First-principles data

triclinic Au1 K1 O8 Se2 in No. 2 | MACE-MPA-0 (machine-learned potential) | B0: 14 GPa
triclinic C18H4Cl4N4S4 in No. 2 | rVV10 | harmonic mean of the directional hole effective masses: 1.173 m0
monoclinic Ge1 Sc4 Se2 Si1 in No. 10 | MACE-MPA-0 (machine-learned potential) (remark: without LO-TO splitting) | highest-frequency Γ mode without LO–TO splitting: 321 1/cm
triclinic K2 S1 Sb2 Se3 in No. 1 | r²SCAN | harmonic mean of the directional hole effective masses: 1.042 m0
Ti2FeIr2PdAl2 in P-4m2 | HSE | calculated band-gap energy: 0.00 eV
tetragonal Ge1 O4 Si1 in No. 82, [100], [001] shear strain component = +1.8% | r²SCAN | calculated band-gap energy: 5.49 eV
rhombohedral Ni1 Pd2 Sc4 Zn1 in No. 166 | r²SCAN | formation energy: -0.68 eV atom⁻¹
tetragonal S2 Se1 Sn5 Te2 in No. 107, P = 2 GPa | HSE03 (remark: doubtful: the gap is so narrow that the bands may be crossed or inverted) | calculated band-gap energy: 0.14 eV
rhombohedral Ag3 Mn3 Te8 V1 in No. 166 | GGA-PBEsol | B0: 53 GPa
triclinic Bi2 Ge2 Te5 in No. 1 | HSE | average volume per atom: 33.3 A^3/atom
orthorhombic Br1 C7 F4 N1 in No. 33, P = 4 GPa | HSE06+D3 | average volume per atom: 11.9 A^3/atom [experiment: Br1 C7 F4 N1 (Pna21) at ambient pressure: volume 14.34 Å³/atom (180 K, diffraction)]
rhombohedral F6 Mo1 Pb1 in No. 148 | GAM | average volume per atom: 18.8 A^3/atom
tetragonal Fe2 Nb4 Ni1 Pt1 Sn4 in No. 82 | AM05 | average volume per atom: 18.0 A^3/atom
tetragonal Al3 Ni4 W1 in No. 139, +1% uniaxial deformation along [001] | r²SCAN | average volume per atom: 12.3 A^3/atom
rhombohedral Al1 In6 P5 Sb2 in No. 160 | AM05 | calculated band-gap energy: 0.00 eV
orthorhombic Mg1 O5 Zn4 in No. 71 | rigid-ion Morse (force field) | average volume per atom: 9.1 A^3/atom
Zr5Zn4Al in P4/mmm | GGA-PBEsol | lowest optical phonon frequency at Γ (imaginary shown as negative): 59.64 1/cm
Ta5WV4 in P4/mmm | r2SCAN+rVV10 | DOS within ~0.2 eV of EF: 1.440 states/eV per atom
triclinic Mg2 O7 Sr1 Ti2 in No. 1 | GGA-PBEsol (remark: doubtful: it relaxed to a cell whose proportions differ from the given one's by over 8%) | harmonic mean of the directional hole effective masses: 1.788 m0 | configurational energy (Imm2 ordering taken as zero): 32.04 meV per atom
rhombohedral Bi3 Se4 in No. 166 | HSE06+D3(BJ) (remark: doubtful: the k-mesh, or the interpolation on it, may be too coarse) | DOS within ~0.2 eV of EF: 0.303 states/eV per atom
orthorhombic Ir1 V11 in No. 71 | HSE | calculated band-gap energy: 0.00 eV
orthorhombic La3 Pb4 in No. 71 | MACE-MPA-0 (machine-learned potential) | formation energy: -0.48 eV atom⁻¹ [experiment: La3 Pb4 (phase not stated): formation enthalpy -448.1 kJ/mol, or -0.6635 eV/atom (direct isoperibol calorimetry)]
monoclinic Ag1 Cu4 Ir3 in No. 8, +1% (001) biaxial strain | r²SCAN | longest center-to-vertex distance in the Cu coordination polyhedron: 2.838 Å | εzz (z normal to the (001) plane): -1.153 %
tetragonal calcium titanate, +0.75% uniaxial deformation along [110] | HSE (remark: without LO-TO splitting) | highest-frequency Γ mode without LO–TO splitting: 861 1/cm
trigonal S (sulfur) in No. 154 | r²SCAN | harmonic mean of the directional hole effective masses: 1.679 m0
monoclinic Br6 C6 in No. 14 | HSE06+D3(BJ) | effective mass of electrons: 0.60 m0
Hg3Zn5S6Te2 in P3m1, -0.5% uniaxial strain along [0001] | revPBE0 | calculated Eg^dir: 1.330 eV | strain-induced change in total energy: 0.168 meV per atom | σ (uniaxial, tension positive): -0.445 GPa
HgMg7S6Se2 in P3m1 | PET-OMat-S (machine-learned potential) (remark: without LO-TO splitting) | highest-frequency Γ mode without LO–TO splitting: 382 1/cm
rhombohedral B1 Ga1 Ir3 in No. 166 | MACE-MPA-0 (machine-learned potential) (remark: without LO-TO splitting) | highest-frequency Γ mode without LO–TO splitting: 583 1/cm
trigonal In2 Ni2 Pd1 in No. 156, in the Ni2CuIn2 lattice | r2SCAN-L | DOS within ~0.2 eV of EF: 0.546 states/eV per atom
orthorhombic HfZrO4 (HZO) in No. 65 | HSE | average volume per atom: 12.6 A^3/atom
wurtzite magnesium selenide in No. 186, -0.75% uniaxial deformation along [11-20] | r²SCAN | calculated band-gap energy: 3.38 eV [experiment: unstrained MgSe (zinc blende, F-43m): band gap 4.05 eV (300 K)]